Computed values

N12 predicts that B2 CoSi ([001] axis strained uniaxially by -0.8%) has a density of states within about 0.2 eV of the Fermi level of 0.919 states/eV per atom, a mean Fermi velocity of 2.576 10⁵ m/s, a spin polarisation near the Fermi level of -50.99 %, a largest spin moment on one atom of 0.456 μB, an energy relative to the unstrained cell of -0.239 meV/atom and a uniaxial stress, positive in tension of 0.168 GPa.

r2SCAN+D3(BJ) predicts that C6H10O3 [P3_2, trigonal] (at 2 GPa) has a lowest optical phonon at the zone centre (negative if imaginary) of 41.85 cm⁻¹.

TM gives intermetallic Ti4Ir2Co [R-3m, rhombohedral] (remark: doubtful: it includes the strain energy of another functional's geometry) a formation energy of -0.54 eV per atom.

GGA-PBEsol gives intermetallic Ti7Fe4Co2 [C2/m, monoclinic] (at 12 GPa) a magnetic moment of 0.12 μB per atom.

HSE06 predicts that the barium strontium oxide BaSr3O8 [Fmmm, orthorhombic] ([001] axis strained uniaxially by -2%) has a longest distance from Sr to its first shell of neighbours of 2.627 Å and a mean transverse strain of 0.486 %.

In the lab, unstrained V3Sn (P63/mmc) shows a volume of 15.99 Å³/atom (diffraction). GGA-PBEsol gives D019 V3Sn ((0001) plane strained biaxially by -1%) a volume of 14.9 Å³ per atom.

r2SCAN+rVV10 predicts that NbPt2Se5Te [P3m1] has a density of states within about 0.2 eV of the Fermi level of 0.290 states/eV per atom, a shear modulus (Hill average) of 25.53 GPa, a Young's modulus (Hill average) of 63.51 GPa, an elastic constant C11 of 145.9 GPa, an elastic constant C12 of 43.81 GPa and an elastic constant C13 of 22.54 GPa.

GGA-PBEsol gives Au7Ni2 [P-31m] (-0.5% uniaxial strain along [1-100]) a density of states within about 0.2 eV of the Fermi level of 0.611 states/eV per atom, an energy relative to the unstrained cell of 0.129 meV/atom and a uniaxial stress, positive in tension of -0.501 GPa.

PBE0 gives Cd5BeSSe5 [P3m1, trigonal] a calculated smallest direct gap of 2.326 eV and a median energy of the optical transitions of 6.946 eV.

GGA-PBEsol gives the potassium zinc phosphide KZnP [P-6m2, hexagonal] (lattice parameters set to RbZnP values) an elastic constant C33 of 42.86 GPa, an elastic constant C44 of 9.76 GPa, a Poisson's ratio (Hill average) of 0.217, a longitudinal speed of sound in a polycrystal of 4.555 km/s, a transverse speed of sound in a polycrystal of 2.737 km/s and an elastic Debye temperature of 306.3 K.

Measurements on unstrained In2O3 (Ia-3) find a volume of 12.94 Å³/atom (diffraction). GGA-PBEsol gives bixbyite In2O3 [Ia-3, cubic] ((111) plane strained biaxially by -0.75%) a volume of 13.0 Å³ per atom.

r²SCAN predicts that intermetallic ZrTaPt8 [Cmmm, orthorhombic] (lattice parameters set to ZrTaAu8 values) has a density of states within about 0.2 eV of the Fermi level of 1.438 states/eV per atom.